## PdPrSn (Pnma, #62)
PBE results
atomic volume: 24.2 A^3/atom
experiment: volume = 23.26 Å³/atom (diffraction)

## Bi₄O₅Se (P2/c, #13)
r2SCAN+rVV10 results
total magnetic moment per atom: 0.00 μB/atom

## NbRh₂Sn (I4/mmm, #139)
PBE results
total magnetic moment per atom: 0.00 μB/atom

## As₃CsMn₄ (P4/mmm, #123)
PBE results
total magnetic moment per atom: 0.00 μB/atom

## MnO₅Sr₄ (Pmmm, #47)
r2SCAN results
highest magnetic moment on any atom: 2.60 μ_B
magnetization: 0.00 T
absolute DOS spin polarization at EF: 0.0 %
E(lowest non-FM order) − E(FM): -10 meV per magnetic atom

## CoF₅Zn (C2/c, #15)
r2SCAN+U results
D_calc: 4.29 g cm⁻³
energy above the convex hull of competing phases: 33 meV per atom

## B₇Gd₂Ir₁₁ (Pm, #6)
r2SCAN results
atomic volume: 12.8 A^3/atom

## F₆LiV₂ (P312, #149)
r2SCAN+U results
calculated smallest direct band-gap energy Eg,dir: 0.35 eV

## vacancy-ordered double perovskite Br₆Cs₂Hf (Fm3̄m, #225)
DD-r2SCANH with spin-orbit coupling results
excess of the smallest direct bandgap over the fundamental bandgap at the DD-r2SCANH level: 0.00 eV

## A-type Gd₂O₃
PBE results
atomic volume: 14.5 A^3/atom
experiment: Gd2O3 (Ia-3): volume = 15.80 Å³/atom (293 K, diffraction)

## VMn6Ir6 (Cmmm)
r2SCAN results
calculated Eg: 0.00 eV

## Tl2AgCuTe2 (P4/nmm)
r2SCAN results
total magnetic moment per atom: 0.00 μB/atom

## NO₃ (Cmme, #67)
HSE06 results
calculated Eg: 2.89 eV

## CrTe2 (Pnnm)
r2SCAN results
D_calc: 6.67 g cm⁻³
energy above the convex hull of competing phases: 37 meV per atom
cohesive energy Ec: 3.02 eV/atom
N(EF): 0.39 per eV per atom

## Mg7Al2O10 (C2/m)
r2SCANh results
atomic volume: 9.2 A^3/atom

## AsFeSe (Pmn2₁, #31)
PBEsol results
enthalpy of formation: -0.37 eV/atom

## PbFCl-type BaBrF
HSE06 results
calculated Eg: 6.10 eV
experiment: band gap = 8.3 eV (excitation spectrum threshold)

## Mo2PdB3 (Cmcm)
r2SCAN results
D_calc: 8.89 g cm⁻³
cohesive energy Ec: 5.95 eV/atom
N(EF): 0.33 per eV per atom

## AsPtY₂ (Cmcm, #63)
r2SCAN+rVV10 results
D_calc: 7.97 g cm⁻³
energy above the convex hull of competing phases: 95 meV per atom
cohesive energy Ec: 5.95 eV/atom
N(EF): 0.62 per eV per atom

## BHfIrOs₂ (P4/mmm, #123)
r2SCAN results
enthalpy of formation: -0.50 eV/atom

## Br₂Sn (P6₃/m, #176)
r2SCAN+rVV10 results
atomic volume: 31.8 A^3/atom

## α-MgO₄S
evGW0 from r2SCAN results
evGW0 direct band gap: 10.19 eV

## Cu₂Ni₅O₈ (Immm, #71)
r2SCAN results
D_calc: 6.42 g cm⁻³

## KInSe2 (I-42d)
r2SCANh results
calculated Eg: 2.41 eV
experiment: KInSe2 (C2/c): optical gap = 2.71 eV (at an unstated temperature, from a Tauc plot of absorption, on a film)

## Rb2Sr2Co2O7 (P-31m)
r2SCAN+U results
highest magnetic moment on any atom: 2.96 μ_B
magnetization: 0.00 T
E(lowest non-FM order) − E(FM): -188 meV per magnetic atom

## Li₂MnO₂ (P4₂/nmc, #137)
r2SCAN results
E(lowest non-FM order) − E(FM): -175 meV per magnetic atom

## As₂CrMn₂O₂Sr₂ (I4/mmm, #139)
r2SCAN results
atomic volume: 17.6 A^3/atom

## Ag₂Cl₄Mn (P3̄m1, #164)
r2SCAN+U+rVV10 results
enthalpy of formation: -0.97 eV/atom

## Be₅Co₂Fe₈Si₅ (I4/m, #87)
r2SCAN results
highest magnetic moment on any atom: 1.34 μ_B
magnetization: 0.00 T
absolute DOS spin polarization at EF: 0.0 %

## Yb2CCl2 (P-3m1)
the free ion's multiplets results
300 K effective moment of the f-block ion in the free-ion limit: 4.5 μ_B

## Sc3Os2B (Fd-3m)
r2SCAN results
enthalpy of formation: -0.19 eV/atom

## Ac₆CoGaIn (Immm, #71)
r2SCAN results
enthalpy of formation: -0.25 eV/atom